Simulation summary

TaTi2W4Cr [C2/m] by DFT (r2SCAN) => a-axis length 7.768 angstrom, unit-cell edge length b 4.472 angstrom, c-axis length 7.649 angstrom, volumetric mass density 14.13 g cm⁻³, ⟨dNN⟩ 2.645 angstrom, average bond length from Ti to its 14 closest atoms 2.926 angstrom
F2 O6 P2 Zr1 [P3̄m1], isolated sheet, 2L by HSE06+D3 => ⟨dNN⟩ 1.561 angstrom, thickness d from the bottommost to the topmost atom 12.42 angstrom, average interlayer spacing 6.149 angstrom
wurtzite-derived Mg₂PN₃, substitutional Fe on the P site, 1/6 substitution by hybrid DFT (HSE06) (remark: doubtful: the run may have ended in a false, metastable or unconverged electronic or spin state) => theoretical largest spacing between adjacent energy levels near the Fermi level 2.834 eV, theoretical energy separation between the highest filled and lowest empty states 2.834 eV, total magnetic moment per cell 1 μ_B, largest local magnetic moment (spin contribution) 0.837 μ_B [experimental value: undoped Mg2PN3 (Cmc21): optical gap 5.0 eV (at an unstated temperature, by diffuse reflectance spectroscopy)]
Pt2 S3 Se3 Ta1 [Cm], isolated sheet, 2L by SCAN+rVV10 (remark: doubtful) => E_vac − EF 4.61 eV
TeSO4 [Ima2] by DSH => theoretical energy band gap 5.30 eV
C1 Ge2 Si2 Sn3 [Cm] by GFN1-xTB (tight binding) => mean atomic volume 22.0 Å3/atom
geikielite (MgTiO₃) [R3̄], substitutional Cd on the Mg site, 1/8 substitution by r2SCAN+rVV10 => theoretical largest spacing between adjacent energy levels near the Fermi level 3.782 eV, theoretical energy separation between the highest filled and lowest empty states 3.782 eV [experimental value: undoped MgTiO3 (R-3): band gap 3.7 eV (298 K)]
Ag-Ga compound Ag₈Ga [I4/mmm], (110) slab, 12.1 Å thick by SG4 => theoretical energy band gap 0.00 eV